DFT results

Li₂TiO₃ in Immm; GGA-PBEsol; volume: 8.5 Å³ per atom; vs measured: Li2TiO3 (C2/c): volume 8.86 Å³/atom (diffraction)